First-principles data

[r2SCAN+U] O3-lithium chromium oxide: bulk modulus = 139 GPa; vs experiment: bulk modulus = 161 GPa (powder, 300 K, synchrotron X-ray diffraction in a diamond anvil cell with neon)
[r2SCAN] NbO(PO4) (niobyl phosphate) [Pca2_1]: bulk modulus = 56 GPa
[r2SCAN+rVV10] Na2NbI6 [R-3]: bulk modulus = 13 GPa
[r2SCAN+U] Ga3CrO6 [Amm2]: bulk modulus = 180 GPa
[r2SCAN] Mg3ZnO4 [Pm-3m]: bulk modulus = 173 GPa
[r2SCAN+rVV10] GeSi8C9 [I-4m2]: bulk modulus = 225 GPa
[r2SCAN+rVV10] AgCrP2S6 (silver chromium thiophosphate) [P2/c]: bulk modulus = 32 GPa
[r2SCAN] KSc29Zr6As28Te14 [P-3]: bulk modulus = 24 GPa
[r2SCAN] Ba2Pd2Zn [Immm]: bulk modulus = 39 GPa
[r2SCAN+rVV10] KTcO3 [Pm-3m]: bulk modulus = 206 GPa
[r2SCAN] RbAgHfTe2S [P2_1/m]: bulk modulus = 30 GPa
[r2SCAN+rVV10] AgBi2Te4 [R-3m]: bulk modulus = 40 GPa
[r2SCAN] Mg9MnO10 [Cmmm]: bulk modulus = 165 GPa
[r2SCAN+rVV10] Mg12Sb3AsN4 [P4/mmm]: bulk modulus = 90 GPa
[r2SCAN+rVV10] CsHfReN4 [R-3m]: bulk modulus = 43 GPa
[r2SCAN+rVV10] Gd4IrTe3 [R-3m]: bulk modulus = 63 GPa
[r2SCAN+rVV10] Mg2Al2Se5 [R-3m]: bulk modulus = 40 GPa
[r2SCAN] Hf2V3Re [P6_3/mmc]: bulk modulus = 188 GPa
[r2SCAN+U] CoMn2Ti3(PO4)6 [R3]: bulk modulus = 129 GPa
[r2SCAN+D4] LiOH [P4/nmm]: bulk modulus = 24 GPa; vs experiment: bulk modulus = 11.4 GPa (neutron powder diffraction)
[r2SCAN] PbHfO4 [P2/c]: bulk modulus = 161 GPa
[r2SCAN] Li3Y4AgSe8 [R-3m]: bulk modulus = 48 GPa
[r2SCAN] YScZr4V6N6 [Pmm2]: bulk modulus = 198 GPa
[r2SCAN+rVV10] Pt2PbBi [P-6m2]: bulk modulus = 118 GPa
[r2SCAN+rVV10] Mg8TcSn7Sb16 [P-4]: bulk modulus = 43 GPa
[r2SCAN] Sc2GeC [P6_3/mmc]: bulk modulus = 109 GPa
[r2SCAN] Hf5Si3 [P63/mcm]: bulk modulus = 147 GPa
[r2SCAN] Tm8C3S6 [P-31m]: bulk modulus = 99 GPa
[r2SCAN] Y2HfS5 [C2/m]: bulk modulus = 43 GPa
[r2SCAN] Ru4ZnSi3 [P4/mmm]: bulk modulus = 264 GPa
[r2SCAN] pyrochlore cadmium pyrotantalate: bulk modulus = 174 GPa
[r2SCAN] RhCu2Be3 [P-3m1]: bulk modulus = 175 GPa